First-principles data

Calculations on BaHgS2 (Pmc2_1) with AM05 yield a calculated least direct gap of 1.25 eV.

With HSE06+D3, we obtain for cubic titanium tetrabromide a calculated least direct gap of 3.89 eV.

With vdW-DF2, we obtain for perovskite BaZrS3 (Pnma) a calculated least direct gap of 1.21 eV. Experimentally, BaZrS3 (Pnma) has a band gap of 1.73 eV (perovskite, direct, UV-Vis and photoluminescence).

Calculations on Ba5In4Te4S7 (Imm2) with PBE0 yield a calculated least direct gap of 2.73 eV. Experiment gives it a band gap of 2.13 eV (optical absorption edge).